DFT results

Compound & Symmetry & Case & Functional & Remark & Result & experiment \\
\hline
Li$_{2}$Ca & Fd$\bar{3}$m, no. 227 & point defect V$_\text{Li}^{×}$, 24-atom cell & PBEsol & - & mean outward shift of the defect site's first shell of neighbours -0.044 Å; largest shift of a host atom 0.047 Å & - \\
(11$\bar{2}$0) GaBN$_{2}$ surface & P3m1, no. 156 & 5.7 Å film & r2SCAN & - & mean distance to the nearest neighbour 1.555 Å; distance between the film's outermost nuclei 4.754 Å; shortest distance between two atoms 1.446 Å & - \\
beta-carborundum & - & - & PBE & - & mean electronic relative permittivity 7.004; long-wavelength refractive index (mean over directions) 2.646; birefringence (extraordinary less ordinary index) 0.000 & electronic permittivity = 6.38 (3C, infrared transmission), refractive index = 2.55 (3C, 300 K, infrared); SiC (6-layer polytype, P63mc): size of the birefringence = 0.043 (at 589 nm, Thibault's sodium-light value) \\
(0 1 0) ordered Cd$_{0.5}$Zn$_{0.5}$Te surface & Cm, no. 8 & 8.8 Å film & r2SCAN & - & electron affinity 3.46 eV & - \\
ordered Sc$_{0.75}$Al$_{0.125}$In$_{0.125}$N & Pm, no. 6 & - & PBE & doubtful & electron effective mass 0.35 electron masses & - \\
Ta6NbC7 & Immm & Hf substituting for Ta (site 3 of 3), 16.7% Hf & vdW-DF-cx & - & density of states within about 0.4 eV of the Fermi level 0.311 states/eV per atom & - \\
IrPt & C2/m & (100) surface, 4.5 Å film & PBE & - & work function 5.51 eV & - \\
ScInO$_{3}$ & P6$_{3}$/mmc, no. 194 & point defect V$_\text{O}^{×}$ (3-fold site), 30-atom cell & PBEsol & - & mean outward shift of the defect site's first shell of neighbours -0.003 Å; largest shift of a host atom 0.037 Å & - \\
zinc metasilicate (ZnSiO$_{3}$) & C2/m, no. 12 & point defect V$_\text{Si}^{×}$, 30-atom cell, from the pure elements & AM05 & doubtful: it includes the strain energy of another functional's geometry & formation energy 13.29 eV & - \\
ordered CsCaBr$_{2.5}$Cl$_{0.5}$ & I4/mmm, no. 139 & - & PET-OMat-S+D3(BJ) (machine-learned potential) & - & bulk modulus 22 GPa & - \\
ordered In$_{0.5}$Ga$_{0.5}$S$_{0.5}$Se$_{0.5}$ & R3m, no. 160 & - & PBE+D3(BJ) & - & volume 25.2 Å³ per atom & - \\
ordered In$_{0.5}$Ga$_{0.5}$AlO$_{3}$ & R3, no. 146 & point defect V$_\text{O}^{×}$ (4-fold site), 40-atom cell, from the pure elements & MACE-MPA-0 (machine-learned potential) & - & formation energy 5.09 eV & - \\
YAl$_{3}$O$_{6}$ & R3, no. 146 & point defect V$_\text{O}^{×}$ (4-fold site), 40-atom cell & HSE06@PBE & - & calculated widest gap near the Fermi level 3.564 eV; calculated gap between filled and empty levels 3.470 eV & - \\
theta-Al$_{2}$Cu & I4/mcm, no. 140 & point defect V$_\text{Al}^{×}$, 24-atom cell, Cu-rich & PBE & - & formation energy 1.08 eV & - \\
ordered Hf$_{0.25}$Zr$_{0.75}$S$_{2}$ & Pm, no. 6 & point defect Ta$_\text{Zr}$ (site 1 of 3), 1 in 6 & PBEsol & - & lattice constant a 6.475 Å; lattice constant b 3.687 Å; lattice constant c 9.668 Å; mean distance from the doped site to its 7 nearest neighbours 2.526 Å; change in volume per atom -1.811 % & - \\
CdZn$_{5}$ & P$\bar{6}$m2, no. 187 & point defect V$_\text{Cd}^{×}$, 24-atom cell & r2SCAN & - & mean outward shift of the defect site's first shell of neighbours -0.069 Å; largest shift of a host atom 0.138 Å & - \\
PdSeS & Pca2$_{1}$, no. 29 & - & PBEsol & - & volume 19.8 Å³ per atom & - \\
Zr3O & P6322 & neutral O vacancy, 24-atom cell, O-rich & MACE-MPA-0 (machine-learned potential) & - & formation energy 5.83 eV & - \\
ScGaN2 & P4/mmm & - & MACE-MPA-0 (machine-learned potential) & - & bulk modulus 192 GPa & - \\
YGaO$_{3}$ & R32, no. 155 & - & PBEsol & doubtful & hole mass (harmonic mean over directions) 1.990 m_e & - \\
Ti$_{2}$Sn$_{2}$MoSe$_{10}$ & C2, no. 5 & - & r2SCAN+rVV10 & - & density of states within about 0.4 eV of the Fermi level 0.415 states/eV per atom & - \\
CsCl-type LaHg & Pm-3m & - & LDA & - & density of states within about 0.2 eV of the Fermi level 1.411 states/eV per atom; mean Fermi velocity 3.337 10⁵ m/s & - \\
HfN & P63/mmc & - & PBE & - & density of states within about 0.2 eV of the Fermi level 0.251 states/eV per atom & - \\
(1 1 0) Nb$_{2}$Mo$_{3}$ surface & C2/m, no. 12 & 12.7 Å film & PBEsol & - & surface energy 3.19 J/m² & - \\
Zr$_{3}$Ta$_{2}$C$_{5}$ & R$\bar{3}$m, no. 166 & point defect N$_\text{C}$ (site 3 of 3), 5% N & r2SCAN & - & density of states within about 0.4 eV of the Fermi level 0.255 states/eV per atom & - \\
(0 1 0) ordered W$_{0.5}$Mo$_{0.5}$ surface & Imma, no. 74 & 6.7 Å film & r2SCAN & - & surface energy 3.38 J/m² & - \\
hcp zirconium & - & point defect N$_\text{i}^{×}$, 36-atom cell & PBE & - & largest shift of a host atom 0.026 Å & - \\
Mg2GeSiN4 & Pc & C substituting for N (site 4 of 4), 1 in 16 & r2SCAN & - & net spin moment of the cell 0.999 μB; largest spin moment on one atom 0.375 μB & - \\
HfZr3O8 & P-4m2 & neutral Hf-on-Zr antisite (site 1 of 2), 48-atom cell, from the pure elements & MACE-MPA-0 (machine-learned potential) & - & formation energy -0.61 eV & - \\
ScAgO$_{2}$ & P6$_{3}$/mmc, no. 194 & point defect Ag$_\text{Sc}^{×}$, 32-atom cell, from the pure elements & PBE & - & formation energy 9.55 eV & - \\
SnPtSe4 & P2/m & sheet, 1 layer & optB88-vdW & - & electron affinity 4.92 eV & - \\
LaMnFeIr$_{2}$As$_{12}$ & P$\bar{1}$, no. 2 & - & PBE & - & mean distance from Fe to its 6 nearest neighbours 2.373 Å & - \\